Calculated properties

## CN2Ti2V (I4mm)
PBEsol results
formation energy: -1.37 eV/atom

## C2Hf2NTa (P3m1)
PET-OMAD-S (machine-learned potential) results
formation energy: -1.21 eV/atom

## MgZnSe2 (R-3m)
PBE results
formation energy: -0.86 eV/atom

## tetragonal thallium indium diselenide (I4/mcm)
r²SCAN+rVV10 results
remark: doubtful: it includes the strain energy of another functional's geometry
formation energy: -0.66 eV/atom

## ordered Hf0.25Zr0.75N (P4/mmm)
WC results
formation energy: -2.16 eV/atom

## Ti2NbCN2 (P3m1)
PBE results
remark: doubtful: it includes the strain energy of another functional's geometry
formation energy: -1.28 eV/atom

## ordered AlSb0.75As0.25 (P-43m)
PBEsol results
formation energy: -0.17 eV/atom

## AlCuIr2 (P4/mmm)
LDA results
formation energy: -0.38 eV/atom

## PdSiTi (F-43m)
r2SCAN results
formation energy: -0.71 eV/atom

## Ni3RhAl4 (Im-3m)
PBEsol results
formation energy: -0.75 eV/atom

## AgNiRh2 (I4/mmm)
PBE results
remark: doubtful: it includes the strain energy of another functional's geometry
formation energy: 0.29 eV/atom

## tetragonal strontium tungstate
PBEsol results
formation energy: -2.71 eV/atom
experimental value: formation enthalpy = -1639 kJ/mol (298 K, Barin's thermochemical tables)

## Ba2ClCuO2 (R-3m)
PBEsol results
formation energy: -2.19 eV/atom

## In2Ni3Pd (P-6m2)
r2SCAN results
formation energy: -0.09 eV/atom

## ordered CaTe0.75S0.25 (Pm-3m)
SCAN results
formation energy: -1.91 eV/atom

## In3PSb2 (Imm2)
PBEsol results
formation energy: -0.09 eV/atom

## Ru2TaTi (P-6m2)
r²SCAN+SOC results
remark: doubtful: it includes the strain energy of another functional's geometry
formation energy: -0.14 eV/atom

## Ta2CuAl5 (P4/mmm)
PET-OMAD-S (machine-learned potential) results
formation energy: -0.22 eV/atom

## Mo2Ta (I4/mmm)
PBEsol results
formation energy: -0.17 eV/atom

## Al3P2Sb (P3m1)
PBE results
formation energy: -0.42 eV/atom

## LaPb3 (Pm-3m)
LDA results
formation energy: -0.53 eV/atom
experimental value: formation enthalpy = -49.18 kcal/mol (AuCu3 type, 298 K, DTA)

## ordered InP0.5Sb0.5 (R-3m)
LDA results
formation energy: -0.02 eV/atom

## ordered In0.5Al0.5P (R-3m)
MACE-MPA-0 (machine-learned potential) results
formation energy: -0.17 eV/atom

## CN2Nb2Zr (I4/mmm)
r²SCAN+D3(BJ)+SOC results
formation energy: -1.20 eV/atom